DFT results

EAM (force field) run on Fe4Ni3 in #139, -3.6% uniaxial strain along [001], other dimensions held (remark: doubtful: it relaxed to a cell whose proportions differ from the given one's by over 8%) finished: E(ε) − E(0) = 17.76 meV atom⁻¹, σ_uniaxial (tensile > 0) = -15.37 GPa
DFT-LDA run on HfSiO4 (hafnium(IV) silicate) in #65, -2.4% biaxial strain in the (010) plane finished: me* = 0.59 m_0
rVV10 run on KTl2TaSe4 in I-42m, on the lattice of RbTl2TaSe4 finished: me* = 1.00 m_0
r²SCAN-L run on MoSe2 (molybdenum(IV) selenide) in #164 (remark: doubtful: it includes the strain energy of another functional's geometry) finished: ΔHf = -0.47 eV/atom [experimental value: MoSe2 (P63/mmc): formation enthalpy -234.2 kJ/mol, or -0.8091 eV/atom (powder, 298.15 K, fluorine-combustion calorimetry)]
HSE06+D3(BJ) run on SbTeSe4 in #15 finished: computed VBM–CBM gap = 0.00 eV
GGA-PBEsol run on HfCoNiSi3 in R3m, +1.5% biaxial strain in the (0001) plane, other dimensions held finished: density of states within about 0.2 eV of the Fermi energy = 0.363 states/eV per atom, E(ε) − E(0) = 7.225 meV atom⁻¹, mean in-plane stress σ∥ (positive = tensile) = 5.343 GPa
GGA-PBEsol run on Li6PO5I in F-43m, +3% biaxial strain in the (001) plane finished: me* = 0.51 m_0
MACE-MPA-0 (machine-learned potential) run on Ta3Fe2Cu in #123 finished: c44 = 64.38 GPa, isotropic Poisson ratio (VRH) = 0.403, vL (polycrystal) = 4.007 km s⁻¹, transverse wave speed cT in a polycrystalline solid = 1.614 km s⁻¹, θD from the mean sound velocity = 222.9 K
BLYP run on Ta2PdSb3 in #115 finished: c33 = 188.6 GPa, c44 = 38.76 GPa, isotropic Poisson ratio (VRH) = 0.322, vL (polycrystal) = 4.015 km s⁻¹, transverse wave speed cT in a polycrystalline solid = 2.056 km s⁻¹, θD from the mean sound velocity = 244.4 K
r²SCAN run on Hf4AlC2As in #187 finished: density of states within about 0.2 eV of the Fermi energy = 0.389 states/eV per atom
r²SCAN run on Ti2Rh2ZnCu in #12 finished: computed VBM–CBM gap = 0.00 eV
SevenNet-0 (machine-learned potential) run on PbAg2GeO4 in #23 finished: ΔHf = -0.94 eV/atom
PBEsol+SOC run on UIrGa5 in #123 finished: density of states within about 0.2 eV of the Fermi energy = 0.665 states/eV per atom
DFT-LDA run on ordered PuSe0.25S0.75 in #221, +2.4% biaxial strain in the (001) plane finished: net magnetic moment μ = 2.74 μ_B/atom
MS-PBEl run on ordered Ge2.5Si2.5C in #8, +2.4% uniaxial strain along [010] finished: computed VBM–CBM gap = 0.00 eV
OFR2 run on NpAu2Sn2 in #139 (remark: not the ground state) finished: computed VBM–CBM gap = 0.00 eV